DFT results

LuTaO4 [P21/c] by SevenNet-0 (machine-learned potential) -> G_Hill 52.73 GPa, Hill-averaged Young's modulus 128.7 GPa, Poisson's ratio (Hill) 0.220, longitudinal sound velocity v_l (polycrystalline) 3.978 km s⁻¹, S-wave velocity of the polycrystalline material 2.383 km s⁻¹, Debye temperature from elastic constants 338.1 K
ZnO [R-3m, No. 166], on the lattice of NiO by MACE-MPA-0 (machine-learned potential) -> longitudinal sound velocity v_l (polycrystalline) 7.028 km s⁻¹, S-wave velocity of the polycrystalline material 3.392 km s⁻¹, Debye temperature from elastic constants 534.2 K [observed: unstrained ZnO (P63mc): longitudinal speed of sound 6.37 km/s (303 K), transverse speed of sound 2.73 km/s (303 K), Debye temperature 440 K (calorimetric, adiabatic calorimetry below 20 K)]
NaInF₄ [R-3m, No. 166] by PET-MAD-S 1.6 (machine-learned potential) (remark: without LO-TO splitting) -> ω_max(Γ) 490 cm-1
NbMo₃C₂N₂ [P3m1, No. 156] by DFT-PBE -> density of states N(E) averaged over approximately E_F ± 0.2 eV 0.285 states/eV per atom, G_Hill 219.7 GPa, Hill-averaged Young's modulus 539.2 GPa, stiffness matrix element C11 576.1 GPa, stiffness matrix element C12 189.4 GPa, stiffness matrix element C13 177.2 GPa
ZnSnBr6, sheet, +2% biaxial strain in its plane by DFT-PBEsol -> ionization energy 7.17 eV
WMo₃SeTe₇ [P3m1, No. 156] by rVV10 -> mean atomic volume 25.9 A^3/atom
Ba2AlTaO6 [P4/mmm] by DFT (r2SCAN) -> E_form -3.29 eV per atom
HfTi3O8 [Cm], +1% biaxial strain in the (100) plane by GFN1-xTB (tight binding) (remark: doubtful) -> m_h* (harmonic average over directions) 4.574 m_0
TaNb2N3 [P21/m], +1% uniaxial strain along [001] by DFT (r2SCAN) -> mean atomic volume 10.8 A^3/atom
ScIn₃O₆ [R3, No. 146] by PBE0 -> computed E_g^dir 4.527 eV
Sn₃V₂O₈, 2D sheet by r2SCAN+rVV10 -> EA 3.54 eV
Hg2SSe [P3m1] by DFT (LDA) (remark: doubtful) -> stiffness matrix element C44 12.56 GPa, Poisson's ratio (Hill) 0.386, longitudinal sound velocity v_l (polycrystalline) 3.148 km s⁻¹, S-wave velocity of the polycrystalline material 1.356 km s⁻¹, Debye temperature from elastic constants 153.2 K